First-principles data

LDA run on HfGeSi4N8 (Pm) (remark: doubtful: it includes the strain energy of another functional's geometry) finished: formation energy referenced to the Pm phases of GeSi2N4 and HfSi2N4 = 18.70 meV per atom
HSE06@PBE run on Mg2Cd2HgTeSe4 (C2), (100) surface, 19.4 Å film (remark: doubtful: the cells may differ in a second way, such as a distortion that only some of them made, so their differences needn't come from the stated change) finished: calculated electronic band gap = 1.73 eV
HSE06@PBE run on rhombohedral Ga2TeSe (R3m), two-dimensional crystal, 1 layer thick (remark: doubtful) finished: valence band maximum below the vacuum level = 5.42 eV
PET-OMat-S (machine-learned potential) run on tetragonal In3AsSb2(100) surface (I-4m2), slab thickness = 4.6 Å finished: specific surface energy = 0.32 J/m²
MACE-MPA-0 (machine-learned potential) run on monoclinic BiNaO2 (C2/c) finished: ΔE_f = -1.52 eV per atom
PBEsol run on rhombohedral ZnBeS2(11-20) surface (R3m), slab thickness = 7.2 Å finished: average nearest-neighbour interatomic distance = 2.106 Å, geometric slab thickness excluding atomic radii = 6.016 Å, shortest interatomic contact = 2.025 Å
PBE run on orthorhombic Mo2WSi6 (C222), W_Mo[0], 36-atom supercell, referenced to the pure elements (remark: doubtful: it includes the strain energy of another functional's geometry) finished: formation energy = 0.61 eV
PBE run on Heusler Co2MnGa (Fm-3m), Cd substituting for Ga, 1 in 8 finished: a-axis length = 5.747 Å, average distance from the dopant site to its 8 nearest neighbors = 2.578 Å, change in cell volume per atom = 1.630 %
SevenNet-0 (machine-learned potential) run on GaF3 (Pm-3m) finished: mean atomic volume = 13.9 Å³/atom; vs experiment: GaF3 (R-3c): volume = 11.77 Å³/atom (293 K, diffraction)
PBE+U run on orthorhombic ZnCdSnMgO4 (Pmmm) finished: mean atomic volume = 12.8 Å³/atom
rSCAN run on trigonal Si3C (P3m1), V_Si[0] (site 8 of 9), supercell size: 36 atoms, chemical potential limit: C-rich (remark: doubtful: it includes the strain energy of another functional's geometry) finished: formation energy = 0.31 eV
rigid-ion Morse (force field) run on monoclinic Li2SiGeO5 (Cc) finished: polycrystalline transverse sound velocity = 3.514 km/s, Debye temperature from elastic constants = 503.4 K
PBE run on TiSi2-type Al2Ru, Cd_Al, 1-in-16 replacement finished: substitutional energy = 2.45 eV
PBE run on monoclinic GaInSc4N6 (C2/m), V_Sc[0] (site 2 of 2), calculated in a cell of 24 atoms finished: average nearest-neighbor outward relaxation at the defect site = 0.112 Å, maximum host-atom displacement Δr_max = 0.143 Å
r2SCAN run on rhombohedral ZnCdMg2S4 (R3m), Sb_S (next to 1 Mg and 3 Zn), 1-in-16 replacement finished: a-axis length = 4.009 Å, c-axis lattice parameter = 39.79 Å, average distance from the dopant site to its 4 nearest neighbors = 2.643 Å, change in cell volume per atom = 2.594 %
PET-MAD-S 1.6 (machine-learned potential) run on Hf2Ta3C5 (Immm), (010) surface, 9.0 Å film finished: specific surface energy = 1.62 J/m²
optB88-vdW run on Cs7KF8 (Fm-3m) finished: calculated electronic band gap = 5.35 eV
PBE run on trigonal tin dioxide(0001) surface (P3221), slab thickness = 10.4 Å finished: valence band maximum below the vacuum level = 7.32 eV; vs experiment: SnO2 (P42/mnm): ionisation energy = 8.6 eV
PBEsol run on tetragonal PtCoSi4(101) surface (P4/mmm), slab thickness = 6.4 Å finished: calculated electronic band gap = 0.00 eV
MACE-MPA-0 (machine-learned potential) run on orthorhombic NiIrGeSi (Pmm2) finished: ΔE_f = -0.32 eV per atom
PBE run on trigonal Al2GaN3 (P3m1), Hg_Al (site 3 of 4), 1-in-16 replacement (remark: doubtful: it includes the strain energy of another functional's geometry) finished: substitutional energy = 7.22 eV
LDA run on monoclinic ZrHfBr8 (P2) (remark: doubtful) finished: harmonic mean of the directional hole effective masses = 1.238 m0
PBE run on Cd4Mg2S3Se3 (P-3m1), Br substituting for S (next to 6 Mg), 1 in 9 finished: N(E) within ~0.4 eV of E_F = 0.055 states/eV per atom
WC run on Pt2STe, neutral Te vacancy in a sheet, 36-atom cell finished: calculated gap between the highest occupied and lowest unoccupied levels = 0.000 eV
PBE0@PBE run on Ga3AlO6 (R3) finished: calculated electronic band gap = 5.87 eV; vs experiment: Al0.5Ga1.5O3 (alloy, monoclinic beta, C2/m): band gap = 5.15 eV (film, XPS energy loss onset)
PET-OMat-S (machine-learned potential) run on rhombohedral Pd6Te5Se (R32) finished: bulk modulus B = 93 GPa
GFN1-xTB (tight binding) run on trigonal Mo4S4Se3Te (P3m1) (remark: doubtful: it relaxed to a cell whose proportions differ from the given one's by over 8%) finished: calculated gap between the highest occupied and lowest unoccupied levels = 0.149 eV
PBEsol run on trigonal Cu2SSe (P3m1) finished: a-axis length = 3.792 Å, c-axis lattice parameter = 16.87 Å, theoretical density = 5.647 g/cm^3, average nearest-neighbour interatomic distance = 2.281 Å, mean interatomic distance between sulfur and its 4 nearest neighbouring atoms = 2.251 Å
HSE06 run on cubic BAs (F-43m), neutral B vacancy, 54-atom cell finished: calculated maximum gap around the Fermi energy = 0.588 eV, calculated gap between the highest occupied and lowest unoccupied levels = 0.499 eV, largest on-site spin moment = 0.274 Bohr magnetons; vs experiment: undoped BAs (zincblende, F-43m): band gap = 1.82 eV
PBE run on iron carbide, thin film exposing the (100) face, ≈8 Å thick, Fe → Ru substitution at the outermost Fe sites finished: N(E) within ~0.2 eV of E_F = 0.918 states/eV per atom, spin polarisation in the vicinity of the Fermi level = -13.77 %, largest on-site spin moment = 2.609 Bohr magnetons
PBE+D3(BJ) run on tetragonal CuSnO2 (P4mm), two-dimensional crystal, number of layers: 2 finished: average nearest-neighbour interatomic distance = 2.024 Å, thickness between the outermost atoms = 5.923 Å, mean layer spacing = 4.368 Å
r2SCAN+rVV10 run on W2Ga5 (P4/mbm), (100) surface, 13.6 Å film finished: E_vac − E_F = 4.75 eV